Task: estimate the SOGGA11 result for Ta6W5Mo (Immm).
Answer: cell volume per atom 17.1 Å^3/atom

Experiment gives unstrained VSe (P63/mmc) a volume of 16.59 Å³/atom (diffraction).
Task: estimate the HSE06 result for VSe (P63/mmc) (+2% biaxial strain in the (0001) plane) (remark: not the ground state).
Answer: cell volume per atom 19.9 Å^3/atom